| crystal | space group | system | method | remark | result | expt. |
|---|---|---|---|---|---|---|
| tetragonal MnPd5As | P4/mmm, no. 123 | spin-parallel state | SCAN+rVV10 | - | magnetic moment 0.6 μB/atom | - |
| CN | Pnnm | - | PBEsol | - | average volume per atom 6 Å3/atom | - |
| tetragonal CrPt5 | P4/mmm, no. 123 | - | LDA | - | magnetic moment 0.0 μB/atom | - |
| triclinic C7H6N4Te | P-1, no. 2 | - | r²SCAN+D4 | - | electron band mass 3.30 m0 | - |
| 4Hb-tantalum diselenide | P6_3/mmc, no. 194 | - | r²SCAN+D3(BJ) | - | N(E) within ~0.4 eV of E_F 0.531 states/eV per atom | - |
| monoclinic strontium orthoplumbate | P2_1/c, no. 14 | lattice parameters set to Sr2GeO4 values | M08-SO | - | theoretical E_g^dir 6.133 eV | Sr2PbO4 (Pbam): optical gap = 1.75 eV (roughly, at room temperature, by diffuse reflectance, on a powder) |
| cubic Pd3CuO | Pm-3m, no. 221 | - | WC | - | theoretical band gap 0.0 eV | - |
| NaTaF6 | Fm-3m | +1% biaxial strain in the (111) plane | r2SCAN | - | theoretical E_g^dir 7.003 eV | - |
| Y2RuNiGe4 | Amm2 | - | SevenNet-0 (machine-learned potential) | - | lowest zone-center optical phonon frequency (negative if imaginary) -38.94 cm⁻¹ | - |
| Nb2Mo5 | C2/m | - | r2SCAN | - | mass density 9.723 g/cm³; mean NN distance 2.737 Å; cell length a 10.12 Å; unit-cell parameter b 3.186 Å; c-axis lattice parameter 7.125 Å; lattice angle β of the conventional cell 98.14 ° | - |
| In5Sb3As2 | C2 | - | r²SCAN+D3(BJ) | doubtful: it includes the strain energy of another functional's geometry | formation energy -0.3 eV per atom | - |
| trigonal Ca3Mg2Cu2As4 | P-3m1, no. 164 | - | optB88-vdW | - | theoretical band gap 0.4 eV | - |